Simulation summary

tetragonal tin dioxide (P42/nmc), at 2 GPa by rigid-ion Morse (force field) (remark: without LO-TO splitting) → top optical phonon 774 cm⁻¹ [experiment: SnO2 (rutile, P42/mnm) at ambient pressure: highest zone-centre phonon 776 cm⁻¹ (B2g Raman)]
orthorhombic ordered Al0.75In0.25P (Amm2), +2.25% uniaxial strain along [100], other dimensions held by HSE06@PBE → computed smallest direct gap 2.280 eV
orthorhombic Cu2AlGaO4 (Imm2) by SevenNet-0 (machine-learned potential) → shear modulus (Hill average) 57.43 GPa, Young's modulus (Hill average) 154.1 GPa, Poisson's ratio (Hill average) 0.341, longitudinal speed of sound in a polycrystal 6.561 km/s, transverse speed of sound in a polycrystal 3.222 km/s, elastic Debye temperature 487.4 K
monoclinic Sn4SSeTe2 (C2/m) by SevenNet-0 (machine-learned potential) → volume 29.4 Å³ per atom
SnZnO2 (P4mm) by optB88-vdW → mean electron mass 0.54 electron masses
trigonal ordered Sn0.25Si0.625Ge0.125 (P3m1), -0.5% uniaxial strain along [11-20] by GFN1-xTB (tight binding) → volume 24.7 Å³ per atom
trigonal Cr2MnSb3 (P-3m1) by PBEsol → volume 19.2 Å³ per atom
trigonal W2MoN3 (P3m1), +2% biaxial strain in the (0001) plane by rVV10 → computed band gap 0.00 eV
CoPtNi2 (R-3m) by EAM (force field) → lowest optical phonon at the zone centre (negative if imaginary) 65.89 cm⁻¹
tetragonal Pb2HfTiO6 (P4/mmm), at 6 GPa by r2SCAN → lattice constant a 4.013 Å, lattice constant c 7.943 Å, density 9.563 g/cm³, mean distance to the nearest neighbour 2.124 Å, shortest distance from Ti to its first shell of neighbours 1.897 Å, longest distance from Ti to its first shell of neighbours 2.007 Å
rhombohedral Sn2CGe (R3m) by LDA → lattice constant a 3.871 Å, lattice constant c 19.70 Å, density 6.276 g/cm³, mean distance to the nearest neighbour 2.301 Å, shortest distance from Ge to its first shell of neighbours 2.519 Å, longest distance from Ge to its first shell of neighbours 2.614 Å
hexagonal LiInSn (P63/mmc) by WC (remark: doubtful) → density of states within about 0.2 eV of the Fermi level 0.330 states/eV per atom
trigonal ordered MoSe1.5Te0.5 (P3m1), +0.5% uniaxial strain along [11-20] by PBE+D3(BJ) → computed smallest direct gap 1.096 eV [experiment: MoSe1.5Te0.5 (alloy, P63/mmc): optical gap 1.42 eV (1 layer, photoluminescence peak)]
CuSnO2 (Pm) by LDA → density of states within about 0.4 eV of the Fermi level 0.354 states/eV per atom
trigonal tellurium (P3221) by PBE → computed band gap 0.18 eV [experiment: band gap 0.32 eV (trigonal, quoted from earlier literature)]
orthorhombic ordered W0.75Mo0.25O3 (Cmmm), +6.75% shear strain between [001] and [100] by LDA (remark: doubtful: the gap is so narrow that the bands may be crossed or inverted) → computed smallest direct gap 0.217 eV
cubic ordered In0.25Ga0.75Sb (P-43m), -2.25% biaxial strain in the (111) plane by RPBE → volume 32.1 Å³ per atom
trigonal Ga3N2As (P3m1) by PBEsol → volume 14.6 Å³ per atom
niobium diselenide, atomically thin sheet by PBEsol → work function 4.96 eV
In3GaP4 (Pmmm) by PBEsol → volume 19.9 Å³ per atom
monoclinic Ca2In2O5 (C2/c) by SevenNet-l3i5 (machine-learned potential) → bulk modulus 101 GPa
SnGe2Si2 (R3m), at 1 GPa by PBE → lattice constant a 4.099 Å, lattice constant c 50.19 Å, density 4.367 g/cm³, mean distance to the nearest neighbour 2.454 Å, shortest distance from Ge to its first shell of neighbours 2.408 Å, longest distance from Ge to its first shell of neighbours 2.671 Å
monoclinic ordered Sc0.8Al0.2N (C2/m) by PBEsol (remark: doubtful: the gap is so narrow that the bands may be crossed or inverted) → computed band gap 0.12 eV
orthorhombic ordered W0.25Mo0.75N (Fmm2) by MACE-MPA-0 (machine-learned potential) → transverse speed of sound in a polycrystal 4.410 km/s, elastic Debye temperature 680.6 K